crystal	symmetry	case	functional	remark	result	measured
LuSe<sub>2</sub>	No. 59	+3% uniaxial deformation along [100], cell otherwise fixed	PBEsol	doubtful: the cells may differ in a second way, such as a distortion that only some of them made, so their differences needn't come from the stated change	density of states within about 0.4 eV of the Fermi level 0.071 states/eV per atom; uniaxial stress, positive in tension 2.252 GPa	-
CoIrCuZn	F-43m	-	PBEsol+DMFT	-	computed band gap 0.00 eV	-
HgMg<sub>2</sub>Te<sub>3</sub>	No. 44	-	PBEsol	-	energy of formation -0.58 eV per atom	-
SrNbF<sub>6</sub>	No. 225	uniaxial strain ∥ [110]: -3.6%	PBEsol	-	reflectance at 589 nm 3.042 %; refractive index at 589 nm 1.423; extinction coefficient at 589 nm 0.004; extinction coefficient at 193 nm 0.053	-
CsRbLa<sub>2</sub>O<sub>4</sub>	No. 187	-	DSH	-	computed smallest direct gap 5.777 eV	-
CdMn<sub>2</sub>GeO<sub>6</sub>	No. 146	using the MgMn<sub>2</sub>GeO<sub>6</sub> cell parameters	r2SCAN	-	net moment 0.20 μB per atom	-
TaNb<sub>2</sub>MoC<sub>4</sub>	No. 8	[100], [010] shear strain component = +1.8%	HSE06	-	density of states within about 0.2 eV of the Fermi level 0.190 states/eV per atom; energy relative to the unstrained cell 3.039 meV/atom; shear stress 4.953 GPa	-
Co<sub>4</sub>Si	No. 87	AFM, alternating (001) planes	r2SCAN	-	density of states within about 0.4 eV of the Fermi level 1.349 states/eV per atom; largest spin moment on one atom 0.000 μB; energy relative to the ferromagnetic start 198.6 meV per Co atom	-
ullmannite-type PdSbSe	-	-	LDA	doubtful: it includes the strain energy of another functional's geometry	energy of formation -0.43 eV per atom	-
ThTeF<sub>2</sub>	No. 59	-	SevenNet-0 (machine-learned potential)	-	volume 19.8 Å³ per atom	-
Cd9Li	Pmmm	-	r2SCAN	-	volume 21.0 Å³ per atom	-
Mg3LaHf2	P4/mmm	-	WC	doubtful	density of states within about 0.2 eV of the Fermi level 1.064 states/eV per atom	-
Mg<sub>2</sub>ScN	No. 166	using the Mg<sub>2</sub>InN cell parameters	r2SCAN	-	bulk modulus 74 GPa	-
Co<sub>2</sub>Cu<sub>3</sub>In<sub>5</sub>	No. 156	-	PBEsol+DMFT	-	largest lasting moment of a d shell in the paramagnet 0.890 μB; largest instantaneous moment of a d shell 1.632 μB; mass enhancement of the quasiparticles 2.404	-
LaClAt2	R3m	-	LDA	-	computed band gap 1.93 eV	-
C6I6	P21/c	-1.5% biaxial strain in the (001) plane	HSE06+D3	-	mean electron mass 0.61 electron masses	-
CuZrN<sub>2</sub>	No. 156	-	rSCAN	-	computed band gap 0.00 eV	-
hafnium disulfide	-	two-dimensional crystal	MACE-MPA-0 (machine-learned potential)	-	mean in-plane Young's modulus of the sheet 78.81 N/m	-
rock-salt YSe	Fm-3m	-	M06-SX	-	volume 23.8 Å³ per atom	volume = 23.76 Å³/atom (diffraction)
MnBPb	No. 11	↑↓↑↓ spin order	AM05	-	density of states within about 0.4 eV of the Fermi level 0.643 states/eV per atom; largest spin moment on one atom 2.507 μB; energy relative to the parallel start -64.11 meV per Mn atom	-
HgGaBr4	P-1	+4.5% biaxial strain in the (001) plane, other dimensions held	HSE06+D3	-	mean distance to the nearest neighbour 2.386 Å; shortest distance from Br to its first shell of neighbours 2.310 Å; longest distance from Br to its first shell of neighbours 2.614 Å	-
ZrIrCuAl	No. 215	-	r2SCAN	-	volume 15.7 Å³ per atom	-
Ag2CdPbS3Te	Cm	-	HSE06	-	energy of formation -0.29 eV per atom	-
HfMnIrRh	No. 216	-	PBEsol	-	elastic Debye temperature 295.9 K	-
Mn<sub>2</sub>HfWO<sub>8</sub>	No. 65	-	r2SCAN	-	volume 11.4 Å³ per atom	-
MgHg<sub>3</sub>S<sub>2</sub>TeSe	No. 6	-	PET-OMat-S (machine-learned potential)	-	energy of formation -0.38 eV per atom	-
Ca<sub>5</sub>Ga<sub>4</sub>Pb	No. 123	-	HSE06	-	density of states within about 0.2 eV of the Fermi level 0.344 states/eV per atom	-
Ag<sub>7</sub>Al	No. 69	-	PBEsol	-	energy of formation -0.05 eV per atom	-
elpasolite Cs<sub>2</sub>NaYbCl<sub>6</sub>	-	(001) biaxial strain, ε = -1.2%	rSCAN	-	mean electron mass 1.24 electron masses	-
Fe3Co5Pd2	P3m1	-	PBEsol	-	density of states within about 0.2 eV of the Fermi level 1.121 states/eV per atom; spin polarisation near the Fermi level -63.63 %; largest spin moment on one atom 2.623 μB	-
Sc3Zr2Co2	C2/m	at 4 GPa	r2SCAN	-	longest distance from Co to its first shell of neighbours 2.734 Å; change in volume -4.305 %	-
TiZrN<sub>2</sub>	No. 12	uniaxial strain ∥ [010]: -0.8%	r2SCAN	-	density of states within about 0.4 eV of the Fermi level 0.385 states/eV per atom; energy relative to the unstrained cell 0.883 meV/atom; uniaxial stress, positive in tension -3.162 GPa	-